DFT results

With r²SCAN, we obtain for Li₂MgZn (F4̄3m) an enthalpy of formation of -0.1 eV atom⁻¹. Calculations on Rb₄BrF₃ (R3̄m) with r²SCAN yield an enthalpy of formation of -2.6 eV atom⁻¹. With r²SCAN, we obtain for orthorhombic LaYO3 (Pnma) an enthalpy of formation of -3.8 eV atom⁻¹. Calculations on YRhH (P4/mmm) with r²SCAN yield an enthalpy of formation of -0.7 eV atom⁻¹. Calculations on Ba₂NdAlO₅ (P2₁) with r²SCAN yield an enthalpy of formation of -3.2 eV atom⁻¹. In the lab, La2O2S (P-3m1) shows a formation enthalpy of -1724 kJ/mol (powder, average of compiled experimental values). With r²SCAN, we obtain for hexagonal La₂O₂S an enthalpy of formation of -3.4 eV atom⁻¹. Calculations on CsCl2F7 (C2/m) with HSE yield an enthalpy of formation of -1.1 eV atom⁻¹. With r²SCAN, we obtain for LiBaI3 (Pm-3m) an enthalpy of formation of -1.7 eV atom⁻¹.